Calculated properties

Q: What does vdW-DF-cx give for Zr3GeO8 in Pmmm?
A: The effective mass of electrons is 0.34 mₑ.

Q: What does HISS+SOC give for Cs2SrF4 in I4/mmm (+0.5% biaxial strain in the (001) plane) (remark: without LO-TO splitting)?
A: The ω_max(Γ) is 352 cm⁻¹.

Q: What does HSE06 give for V₆RhGa in Pm3̄, cubic?
A: The ν (Hill average) is 0.324, the aggregate compressional wave velocity VP is 6.692 km/s, the polycrystalline transverse sound velocity is 3.415 km/s and the θD from elastic constants is 482.3 K.

In the lab, V2O3 (R-3c) shows an ordered moment of 1.2 μB (for V).
Q: What does vdW-DF-cx give for corundum-type V₂O₃ in R3̄c, rhombohedral?
A: The DOS near EF (about ±0.4 eV) is 0.794 states/eV per atom, the DOS spin polarization near EF is 48.71 % and the largest local spin magnetic moment μ_spin is 1.140 Bohr magnetons.

Task: estimate the r2SCAN result for Ti₃TaNb₂W₃Al₃ in Imm2, orthorhombic.
Answer: theoretical density 9.647 g/cm^3, average nearest-neighbor distance ⟨dNN⟩ 2.769 Å, cell length a 4.525 Å, b lattice parameter 13.57 Å, unit-cell edge length c 6.404 Å and mean Nb–neighbor distance (8 nearest neighbors) 2.772 Å

Task: estimate the HSE06 result for Ti₃GeN₂ in P6₃/mmc, hexagonal.
Answer: calculated VBM–CBM gap 0.00 eV

Q: What does PBE0 give for Ga4BAs5 in R3m?
A: The calculated minimum direct band gap is 1.302 eV.

Q: What does PBEsol give for Al3Ru2 in P-3m1?
A: The softest optical mode frequency at q = 0 (negative if unstable) is 152.7 cm⁻¹.

As measured, PbBr2 (Pnma) at ambient pressure has a band gap of 4.23 eV (from exciton spectrum).
Q: What does PBEsol give for cotunnite-type PbBr2 in Pnma (at 6 GPa)?
A: The calculated VBM–CBM gap is 2.84 eV.

Task: estimate the HSE06 result for CaYS₂ in P4/mmm, tetragonal (remark: doubtful: it includes the strain energy of another functional's geometry).
Answer: E_f -2.24 eV atom⁻¹

Q: What does r²SCAN+D3(BJ) give for Cu₂ZnCl₄ in P4̄2m, tetragonal?
A: The E_f is -0.92 eV atom⁻¹.

Q: What does PBEsol give for ordered Mg₀.₅Zn₀.₅S in R3̄m, rhombohedral (remark: without LO-TO splitting)?
A: The ω_max(Γ) is 468 cm⁻¹.

Task: estimate the PET-MAD-S 1.6 (machine-learned potential) result for SrPt₂Zn₃ in P6/mmm, hexagonal (remark: without LO-TO splitting).
Answer: ω_max(Γ) 227 cm⁻¹

Q: What does GW (G0W0@r²SCAN) give for ReAlSi in P4/nmm, tetragonal?
A: The calculated minimum direct band gap is 1.130 eV.

Q: What does r²SCAN+D3(BJ) give for AlInN2 in P-4m2 (+3% uniaxial strain along [100], other dimensions held) (remark: without LO-TO splitting)?
A: The ω_max(Γ) is 628 cm⁻¹.

Task: estimate the PBEsol result for CdSiBr₆ in R3̄, rhombohedral.
Answer: E_f -0.77 eV atom⁻¹

In the lab, Mn2GaC (P63/mmc) shows an ordered moment of 1.51 μB (film, 150 nm, for Mn, 300 K, neutron diffraction).
Task: estimate the LDA result for Mn₂GaC in P6₃/mmc, hexagonal (at the lattice parameters of Mo₂GaC).
Answer: DOS near EF (about ±0.2 eV) 0.814 states/eV per atom, DOS spin polarization near EF -18.12 % and largest local spin magnetic moment μ_spin 2.054 Bohr magnetons

Q: What does r2SCAN give for AgCuZnTiSe₄ in I4̄, tetragonal?
A: The directional harmonic mean hole mass ⟨1/mh*⟩⁻¹ is 0.949 mₑ.

Q: What does SevenNet-0 (machine-learned potential) give for KGeO₆I in P312, trigonal?
A: The modulus of rigidity (Hill average) is 26.56 GPa, the Hill Young's modulus EH is 68.79 GPa, the elastic constant C11 is 158.5 GPa, the elastic constant C12 is 71.90 GPa, the elastic constant C13 is 19.83 GPa and the elastic constant C33 is 55.30 GPa.

Measurements on Zr2Co (I4/mcm) find a formation enthalpy of -79.3 kJ/mol (by direct synthesis calorimetry).
Q: What does MS1 give for Zr2Co in I4/mcm?
A: The E_f is -0.27 eV atom⁻¹.

Q: What does HSE06+BSE give for Sr₂Ga₂Al₂TeS₇ in Cm, monoclinic?
A: The 589 nm refractive index with excitonic contributions included is 2.526.

Task: estimate the HSE06 result for CuGaCl₄ in I4̄, tetragonal.
Answer: calculated VBM–CBM gap 3.94 eV

Task: estimate the AM05 result for HfPt₄ in I4/m, tetragonal.
Answer: calculated VBM–CBM gap 0.00 eV

Q: What does PBEsol give for Cs₄Sr₄AsPBi₂ in I4mm, tetragonal?
A: The directional harmonic mean hole mass ⟨1/mh*⟩⁻¹ is 0.769 mₑ, the modulus of rigidity (Hill average) is 7.76 GPa, the Hill Young's modulus EH is 20.13 GPa, the largest normal-mode wavenumber at the simulation cell's Brillouin-zone center is 186.0 cm⁻¹, the mixing energy relative to Cs₂Sr₂AsBi and Cs₂Sr₂PBi in the P4mm structure is -0.155 meV atom⁻¹ and the ν (Hill average) is 0.297.